According to DFT (LDA), HgZnSe2 (R3m) (+0.8% biaxial strain in the (11-20) plane) has a volume of 25.0 Å³ per atom.
At the DFT (PBE) level, K2NaFeF6 (Fm-3m) (on the lattice of Rb2NaFeF6) shows a mean distance to the nearest neighbour of 2.226 Å and a mean distance from the K site to its 12 nearest neighbours of 3.051 Å.
At the SevenNet-l3i5 (machine-learned potential) level, monoclinic YTaS4 (#15) shows a lowest optical phonon at the zone centre (negative if imaginary) of 70.10 cm⁻¹.
At the DFT (PBEsol) level, cubic ordered AlSb0.75As0.25 (#215) shows a volume of 27.5 Å³ per atom.
According to SevenNet-l3i5+D3(BJ) (machine-learned potential), CuP2 (P21/c) (-0.5% biaxial strain in the (010) plane) has a volume of 15.3 Å³ per atom. When unstrained CuP2 (P21/c) is measured, the volume is 16.14 Å³/atom (diffraction).
At the DFT (LDA) level, rhombohedral lithium hexachloroniobate (#148) (-2.4% [0001] uniaxial strain) shows a calculated smallest direct gap of 1.977 eV.
According to DFT (PBE), orthorhombic Pt5Ni3 (#35) (biaxially strained by -1% in the (100) plane) has a lattice constant a of 5.504 Å, a lattice constant b of 7.544 Å, a lattice constant c of 5.372 Å, a density of 17.15 g/cm³, a mean distance to the nearest neighbour of 2.605 Å and a shortest distance from Ni to its first shell of neighbours of 2.560 Å.
At the DFT (PBEsol) level, tetragonal Pb2SnTiO6 (#123) (P = 4 GPa) shows a volume of 12.5 Å³ per atom.
At the LAK level, tetragonal ReMoO6 (#123) (same cell size and shape as CrMoO6) shows a density of states within about 0.2 eV of the Fermi level of 0.149 states/eV per atom.
At the DFT (PBEsol) level, tetragonal ordered Mg0.2Zn0.8O (#119) (P = 5 GPa) shows an electron effective mass of 0.19 electron masses.
At the DFT (PBE) level, orthorhombic ordered Hf0.5Zr0.5O2 (#65) (+1% [001] uniaxial strain) shows a volume of 12.9 Å³ per atom.
At the DFT (PBEsol) level, rhombohedral Cs2FI (#166) (P = 4.5 GPa) shows a volume of 31.6 Å³ per atom.
At the r²SCANh level, cubic Y4Sb2Se3 (#215) (same cell size and shape as Y4Sb2Te3) shows a calculated smallest direct gap of 1.033 eV.
According to PET-OMat-S (machine-learned potential), PtPd2NiSi4 (Pm) has a shear modulus (Hill average) of 58.23 GPa and a Young's modulus (Hill average) of 155.0 GPa.
According to MACE-MPA-0 (machine-learned potential), trigonal SbPbBiO6 (#149) has a volume of 16.1 Å³ per atom.
At the DFT (PBE) level, InGaAlP3 (P3m1) (-3% biaxial strain in the (0001) plane) shows a calculated band gap of 1.08 eV.
According to PBE0, AgSbS2 (R3m) has a calculated smallest direct gap of 2.236 eV. Experimentally, AgSbS2 (miargyrite, monoclinic, Cc) has a band gap of 1.72 eV (powder, diffuse reflectance spectroscopy).
According to WC, triclinic AuAlPt2F12 (#2) (remark: doubtful: it includes the strain energy of another functional's geometry) has a formation energy of -1.69 eV per atom.
At the DFT (PBE) level, orthorhombic FePtB2 (#38) shows a density of states within about 0.2 eV of the Fermi level of 0.393 states/eV per atom, a mean Fermi velocity of 3.482 10⁵ m/s, a spin polarisation near the Fermi level of -13.14 % and a largest spin moment on one atom of 1.359 μB.
At the HSE03 level, tetragonal KTi2TaO6 (#99) (P = 15 GPa) (remark: not the ground state) shows a calculated band gap of 0.00 eV.
According to DFT (PBE), rhombohedral CdZn4Se3Te2 (#160) (remark: doubtful: it includes the strain energy of another functional's geometry) has a formation energy of -0.54 eV per atom.
At the PET-OMAD-S (machine-learned potential) level, monoclinic disilver carbonate (#12) shows a volume of 12.7 Å³ per atom. In the lab, Ag2CO3 (P21/m) shows a volume of 12.57 Å³/atom (diffraction).
At the DFT (r2SCAN) level, monoclinic In2GeSiO7 (#8) shows an electron effective mass of 0.31 electron masses.
According to PW91, rhombohedral AgNiAsBr (#160) (P = 4.5 GPa) has a density of states within about 0.2 eV of the Fermi level of 0.623 states/eV per atom and a mean Fermi velocity of 3.405 10⁵ m/s.
According to hybrid DFT (HSE06), trigonal Ga4TeSe2S (#156) has a calculated band gap of 1.36 eV.
According to MACE-MPA-0 (machine-learned potential), monoclinic Cd5Zn5S2Te8 (#8) has a shear modulus (Hill average) of 15.58 GPa, a Young's modulus (Hill average) of 41.48 GPa, a Poisson's ratio (Hill average) of 0.331, a longitudinal speed of sound in a polycrystal of 3.426 km/s, a transverse speed of sound in a polycrystal of 1.721 km/s and an elastic Debye temperature of 182.6 K.
According to HSE06@PBE, orthorhombic ordered Sn0.5Si0.5O2 (#65) (biaxially strained by -0.5% in the (010) plane) has a calculated smallest direct gap of 4.169 eV.
At the PET-OMAD-S+D3(BJ) (machine-learned potential) level, beta-InSe (P63/mmc) (remark: without LO-TO splitting) shows a highest zone-center phonon of 230 cm⁻¹. In experiments on InSe (P63/mmc), the highest zone-centre phonon is 227 cm⁻¹ (micro-Raman at room temperature).
According to DFT (PBEsol), monoclinic HfZrTi2O8 (#12) has a hole mass (harmonic mean over directions) of 1.996 m_e.
At the DFT (PBE) level, La2AuZn (P4/mmm) shows a volume of 26.9 Å³ per atom.
According to DFT (PBE), monoclinic HfTiV2O8 (#3) (biaxially strained by +0.8% in the (001) plane) has a density of states within about 0.4 eV of the Fermi level of 0.380 states/eV per atom, a spin polarisation near the Fermi level of 97.77 %, a largest spin moment on one atom of 1.074 μB, an energy relative to the unstrained cell of 1.124 meV/atom and a mean in-plane stress, positive in tension of 2.051 GPa.
According to DFT (LDA), V3Co2NiSi3 (P3m1) has a density of states within about 0.2 eV of the Fermi level of 0.568 states/eV per atom and a largest spin moment on one atom of 0.000 μB.